Computed values

compound  space group  system  theory  remark  result  experiment
Ti$_{5}$Pt$_{3}$Ni$_{2}$Ge$_{5}$  No. 5  -  evGW@r2SCAN  -  calculated min. direct gap 1.226 eV  -
C$_{2}$HgN$_{2}$  No. 122  -  HSE06+D3  -  calculated min. direct gap 6.488 eV; reciprocal of the direction-averaged inverse hole effective mass 2.268 m_0  -
downeyite (SeO$_{2}$)  -  -  HSE06+D3(BJ)  -  calculated min. direct gap 5.296 eV; 50th-percentile optical transition energy 8.534 eV  -
Y3InS6  Cmc21  on the lattice of Bi3InS6  hybrid DFT (HSE06)  -  calculated min. direct gap 3.423 eV  -
Y6WS12  R-3  -2.4% biaxial strain in the (0001) plane  DFT (r2SCAN)  -  calculated min. direct gap 0.992 eV  -
BaK2GeSSe3  P1  on the lattice of BaAg2GeSSe3  evGW0@r2SCAN  -  calculated min. direct gap 3.215 eV  -
CdTiBr$_{6}$  No. 148  -  vdW-DF-cx  -  calculated min. direct gap 1.311 eV  -
ZnS  No. 156  -1.6% biaxial strain in the (11-20) plane  DFT (r2SCAN)  -  calculated min. direct gap 2.765 eV  unstrained ZnS (cubic, F-43m): band gap = 3.8 eV (single crystal)
GaSF  No. 38  -  HSE06+D3  -  calculated min. direct gap 3.906 eV  -
CsPbIBr$_{2}$  No. 36  -  AM05  -  calculated min. direct gap 2.792 eV  -
monoclinic Ga$_{2}$Se$_{3}$  -  +1.8% shear strain between [100] and [010]  hybrid DFT (HSE06)  -  calculated min. direct gap 2.117 eV  unstrained Ga2Se3 (Cc): band gap = 2.28 eV (optical absorption edge)
ordered In$_{0.5}$Al$_{0.5}$S  No. 8  on the lattice of InAlSe2  sX-LDA  -  calculated min. direct gap 1.866 eV  -
C6H6N4O2  P-1  -1% biaxial strain in the (100) plane  r2SCAN+D3(BJ)  -  calculated min. direct gap 2.793 eV  -
MgBe$_{3}$Ge$_{4}$P$_{8}$  No. 5  -1.5% biaxial strain in the (001) plane  TASK  -  calculated min. direct gap 1.590 eV  -
ScGaBr$_{6}$  No. 225  -  hybrid DFT (HSE06)  -  calculated min. direct gap 1.563 eV  -
CuBS$_{2}$  No. 122  +3.38% shear strain between [110] and [001]  GLLB-SC  -  calculated min. direct gap 3.063 eV  CuBS2 (I-42d): optical gap = 3.61 eV (at an unstated temperature, by diffuse reflectance, on a powder)
RbPtO$_{6}$I  No. 149  -  WC  -  calculated min. direct gap 2.087 eV  -
AuSb$_{3}$O$_{6}$  No. 10  at 5 GPa  TASK  -  calculated min. direct gap 0.946 eV  -
C2H6N4Se2  P21/c  +1% biaxial strain in the (001) plane  DFT (LDA)  -  calculated min. direct gap 1.268 eV  -
MgCd$_{6}$ZnS$_{8}$  No. 111  at 1 GPa  hybrid DFT (HSE06)  -  calculated min. direct gap 2.566 eV  -
Cd2Hf3O8  C2/m  -  DFT (r2SCAN)  -  calculated min. direct gap 3.849 eV  -
K$_{2}$OsO$_{2}$F$_{4}$  No. 12  -  revTPSS  -  calculated min. direct gap 1.484 eV  -
tausonite (SrTiO$_{3}$)  -  +2.4% biaxial strain in the (111) plane, other dimensions held  GW (G₀W₀@r2SCAN)  -  calculated min. direct gap 3.581 eV  unstrained SrTiO3 (cubic perovskite, Pm-3m): smallest direct gap = 3.75 eV (Γ-Γ)
Sn$_{3}$PtS$_{7}$Te  No. 160  -  hybrid DFT (HSE06)  -  calculated min. direct gap 1.093 eV  -
C$_{24}$H$_{15}$F$_{6}$O$_{8}$SbS$_{8}$  No. 2  -  HSE06+D3  -  calculated min. direct gap 0.361 eV  -
CCl3F3Ge  C2/m  -  DFT (LDA)  -  calculated min. direct gap 4.744 eV  -
MgSe$_{2}$  No. 58  -  CAM-B3LYP  -  calculated min. direct gap 5.233 eV  -
Cs$_{4}$Ag$_{2}$AsBi  No. 38  -  vdW-DF-cx  -  calculated min. direct gap 0.855 eV  -
CaMgZr$_{2}$O$_{6}$  No. 31  -  mBJ  -  calculated min. direct gap 5.037 eV  -
SiSn  F-43m  +1.5% biaxial strain in the (111) plane  DFT (LDA)  doubtful: the gap is so narrow that the bands may be crossed or inverted  calculated min. direct gap 0.101 eV  -
cubic AlBiO$_{3}$  -  -  HISS  -  calculated min. direct gap 3.545 eV  -
SnSi5N8  F-43m  -  HSEsol  -  calculated min. direct gap 4.666 eV  -